DFT results

Formula & Symmetry & System & Functional & Result & measured \\
\hline
LiZnN (lithium zinc nitride) & F$\bar{4}$3m, cubic & - & PET-OMAD-S+D3(BJ) (machine-learned potential) & direction-averaged lattice contribution to the thermal conductivity at 300 K 18.67 W/m-K; orientation-averaged phonon thermal conductivity at 300 K for isotopically pure material 22.96 W/m-K & - \\
MgAl$_2$O$_4$ spinel & - & - & DFT (PBEsol) & direction-averaged lattice contribution to the thermal conductivity at 300 K 34.38 W/m-K; orientation-averaged phonon thermal conductivity at 300 K for isotopically pure material 34.80 W/m-K & thermal conductivity = 15.1 W/(m K) (spinel, ceramic) \\
zincblende CdS & F$\bar{4}$3m, cubic & - & PET-OMat-S+D3(BJ) (machine-learned potential) & direction-averaged lattice contribution to the thermal conductivity at 300 K 15.22 W/m-K; orientation-averaged phonon thermal conductivity at 300 K for isotopically pure material 16.08 W/m-K & CdS (P63mc): thermal conductivity = 20 W/(m K) (283 K, handbook value) \\
Cd$_2$ZnTe$_3$ (cadmium zinc telluride) & I$\bar{4}$m2, tetragonal & - & PET-OMAD-S+D3(BJ) (machine-learned potential) & direction-averaged lattice contribution to the thermal conductivity at 300 K 4.128 W/m-K; 300 K lattice thermal conductivity (LTC) transverse to the c axis 4.532 W/m-K; orientation-averaged phonon thermal conductivity at 300 K for isotopically pure material 4.204 W/m-K & - \\
hexagonal La$_2$O$_2$S & - & - & PET-OMAD-S+D3(BJ) (machine-learned potential) & direction-averaged lattice contribution to the thermal conductivity at 300 K 8.479 W/m-K; 300 K lattice thermal conductivity (LTC) transverse to the c axis 10.15 W/m-K; κ$_L$ along the c axis at 300 K 5.130 W/m-K; orientation-averaged phonon thermal conductivity at 300 K for isotopically pure material 8.498 W/m-K & thermal conductivity = 0.05 W/(cm K) (hexagonal, single crystal) \\
ordered Sc$_{0.5}$Al$_{0.5}$N & R3m, rhombohedral & - & PET-OMat-S (machine-learned potential) & direction-averaged lattice contribution to the thermal conductivity at 300 K 72.77 W/m-K; 300 K lattice thermal conductivity (LTC) transverse to the c axis 82.93 W/m-K; κ$_L$ along the c axis at 300 K 52.45 W/m-K; orientation-averaged phonon thermal conductivity at 300 K for isotopically pure material 72.83 W/m-K & - \\
zinc-blende ZnS & F-43m & - & DFT (PBEsol) & direction-averaged lattice contribution to the thermal conductivity at 300 K 41.89 W/m-K; orientation-averaged phonon thermal conductivity at 300 K for isotopically pure material 48.42 W/m-K & thermal conductivity = 27 W/(m K) (300 K) \\
α-quartz SiO$_2$ & - & (0001) in-plane biaxial strain of +2.4% & PET-OMAD-S (machine-learned potential) & direction-averaged lattice contribution to the thermal conductivity at 300 K 3.834 W/m-K; 300 K lattice thermal conductivity (LTC) transverse to the c axis 3.347 W/m-K; κ$_L$ along the c axis at 300 K 4.809 W/m-K; orientation-averaged phonon thermal conductivity at 300 K for isotopically pure material 3.841 W/m-K & unstrained SiO2 (quartz, P3121): thermal conductivity = 7.6 W/(m K) (293 K), thermal conductivity = 0.0621 W/(cm K) (single crystal, in the basal plane, 300 K, recommended values, high purity), thermal conductivity = 11.1 W/(m K) (single crystal, along c, 311 K, high vacuum apparatus) \\